CaZr<sub>2</sub>Pt<sub>2</sub> (space group I4/mmm) was studied in rev-vdW-DF2, where its D(E) averaged from about 0.2 eV below to about 0.2 eV above E<sub>F</sub> equals 0.538 states/eV per atom.

Within HSE06, ordered Ga<sub>0.2</sub>Al<sub>0.8</sub>P (space group I-4m2) is found to have a computed VBM–CBM gap of 2.3 eV.

Within HISS, Sr<sub>2</sub>CrWO<sub>6</sub> double perovskite (space group I4/m) is found to have a mean atomic volume of 12 Å³/atom.

Within r²SCAN+D3(BJ)-ATM, orthorhombic LaScO<sub>3</sub> (+1.2% uniaxial deformation along [010]) is found to have a minimum optical phonon frequency ω<sub>min</sub> at the Γ point (imaginary modes negative) of 92.54 cm^-1, an average electronic part of the relative permittivity of 4.629 and a directionally averaged long-wavelength refractive index of 2.151. Measurements on LaScO3 (Pnma) find a refractive index of 2.15 (film, ellipsometry at 400 nm).

CdIn<sub>2</sub>SiO<sub>6</sub> (space group R-3) was studied in SevenNet-l3i5 (machine-learned potential), where its mean atomic volume equals 12 Å³/atom.

Hf<sub>3</sub>CN (space group R3m) was studied in OFR2, where its D(E) averaged from about 0.2 eV below to about 0.2 eV above E<sub>F</sub> equals 0.593 states/eV per atom.

Within rVV10, TiW<sub>2</sub>MoS<sub>2</sub>Se<sub>6</sub> (space group Pmm2) is found to have a D(E) averaged from about 0.4 eV below to about 0.4 eV above E<sub>F</sub> of 0.401 states/eV per atom, a VRH shear modulus G of 29.35 GPa, an aggregate Young's modulus Y (VRH) of 73.77 GPa, a largest normal-mode wavenumber at the simulation cell's Brillouin-zone center of 365.6 cm^-1, a mixing enthalpy with respect to Pmm2 W<sub>3</sub>MoS<sub>2</sub>Se<sub>6</sub> and Pmm2 Ti<sub>3</sub>MoS<sub>2</sub>Se<sub>6</sub> of 15.78 meV/atom and a ν (Hill average) of 0.257.

Within r²SCAN+rVV10, Pd<sub>4</sub>Ga (space group Cmmm) is found to have an E<sub>form</sub> of -0.3 eV per atom.

Within SCAN, TiPb2S3Se3 (space group P3m1) is found to have a D(E) averaged from about 0.2 eV below to about 0.2 eV above E<sub>F</sub> of 0.168 states/eV per atom.

W<sub>8</sub>Al<sub>3</sub>C (space group P422) was studied in PBEsol+SOC, where its D(E) averaged from about 0.4 eV below to about 0.4 eV above E<sub>F</sub> equals 0.624 states/eV per atom.

Within PET-OMAD-S (machine-learned potential), α-cristobalite SiO2 (space group P41212) is found to have a VRH shear modulus G of 37.50 GPa, an aggregate Young's modulus Y (VRH) of 54.48 GPa, an elastic constant C<sub>11</sub> of 49.05 GPa, an elastic constant C<sub>12</sub> of 2.77 GPa, an elastic constant C<sub>13</sub> of -8.82 GPa and an elastic constant C<sub>33</sub> of 39.86 GPa. In the lab, SiO2 (P41212) shows a shear modulus of 39.1 GPa (α-cristobalite, 298 K, isotropic average), a Young's modulus of 65 GPa (low cristobalite, 296 K), a C11 of 59.4 GPa (Brillouin scattering), a C12 of 3.8 GPa (Brillouin scattering), a C13 of -4.4 GPa (Brillouin scattering) and a C33 of 42.4 GPa (single crystal, Brillouin scattering).

RbMgInF4 (space group I4mm) was studied in HSE06+BSE, where its RI at 589 nm (incl. excitons) equals 1.992.